barium copper vanadium oxide (BaCu<sub>2</sub>VO<sub>5</sub>) (P2<sub>1</sub>2<sub>1</sub>2<sub>1</sub>); hybrid DFT (HSE06); theoretical least direct gap: 3.14 eV
vanadium molybdenum oxide (VMoO<sub>2</sub>) (Pc); r2SCAN+U; theoretical band gap: 0.2 eV
intermetallic ZrCoAl<sub>2</sub> (Cmcm); DFT (r2SCAN); density: 5.45 g/cm³; energy above competing phases: 25 meV/atom; cohesive energy: 4.94 eV/atom; states at Fermi level: 0.51 per eV per atom
Co2Mn4O11 (P-1); r2SCAN+U; bulk modulus: 215 GPa
OsIrSiP<sub>7</sub> (Pc); DFT (r2SCAN); shear modulus: 117 GPa; Young's modulus: 284 GPa
potassium scandium oxide (KScO<sub>2</sub>) (R-3m); DFT (r2SCAN); net moment: 0.0 μB per atom
potassium lead gallium oxide (KPb<sub>5</sub>GaO<sub>12</sub>) (C2/m); r2SCAN+rVV10; energy of formation: -1.2 eV per atom
intermetallic Pd<sub>5</sub>Hg (Cm); DFT (r2SCAN) (remark: the magnetic order is undecided); net moment: 0.2 μB per atom
wurtzite ZnTe (P63mc); DFT (r2SCAN); shear modulus: 25 GPa; Young's modulus: 64 GPa [experiment: ZnTe (F-43m): shear modulus = 23.4 GPa, Young's modulus = 60 GPa (polycrystal, 298 K)]
bismuth nickel manganese oxide (Bi<sub>2</sub>NiMn<sub>2</sub>O<sub>8</sub>) (C2/m); r2SCAN+U+rVV10; volume: 12 Å³ per atom
wolframite-type nickel molybdate (P2/c); r2SCAN+U; energy of formation: -1.7 eV per atom [experiment: NiMoO4 (C2/m): formation enthalpy = -251.3 kcal/mol, or -1.816 eV/atom (298 K)]
hafnium aluminum carbide (Hf<sub>2</sub>Al<sub>3</sub>C<sub>4</sub>) (P6<sub>3</sub>/mmc); DFT (r2SCAN); energy of formation: -0.6 eV per atom
strontium zirconium nitride (SrZr<sub>2</sub>N<sub>3</sub>) (P6<sub>3</sub>/mmc), (10-10) face; DFT (r2SCAN); surface energy: 1.3 J/m²
TlSrBiTeO<sub>6</sub> (F-43m); r2SCAN+rVV10; theoretical band gap: 2.0 eV
Hf(CN2)2 (P21/c); DFT (r2SCAN); theoretical band gap: 2.9 eV
gadolinium oxide (P2<sub>1</sub>/m); BEEF-vdW; net moment: 0.0 μB per atom
Si<sub>2</sub>O<sub>3</sub>Cl<sub>2</sub> (I2<sub>1</sub>3); hybrid DFT (HSE06); least vertical distance from the electrons' band to the next, near its edge, in HSE06, up to 5 eV: 1.96 eV
CsSc<sub>12</sub>Si<sub>2</sub>Te<sub>12</sub> (P-3m1); r2SCAN+rVV10; surface energy of the lowest termination of the easiest face: 0.43 J/m²; work function of the lowest termination of the easiest face: 1.99 eV
PbBi14TcAs8S12 (Cm); r2SCAN+rVV10; largest atomic moment: 1.83 μB; magnetisation: 0.00 T; lead of parallel spins over the best other order: -33 meV per magnetic atom
thallium neodymium selenide (Tl<sub>3</sub>NdSe<sub>3</sub>) (P2<sub>1</sub>/m), (001) face; r2SCAN+rVV10 (remark: 4f levels left out); ionization potential: 4.7 eV
zircon lutetium orthovanadate; DFT (r2SCAN); electron self-trapping energy: 0.23 eV; depth of the self-trapped electron's level: 1.10 eV
calcium mercury oxide (Ca<sub>15</sub>HgO<sub>16</sub>) (Im-3m); DFT (r2SCAN); theoretical band gap: 2.8 eV
intermetallic Fe<sub>2</sub>Ni<sub>3</sub>Al (P4/mmm), interstitial hydrogen atom; DFT (r2SCAN); change of the cell's net moment with one H atom added: -0.10 μB; net moment lost on adding one H atom: 0.10 μB
GaSCl (P3m1); r2SCAN+D4; shear modulus: 15.3 GPa; Young's modulus: 38.8 GPa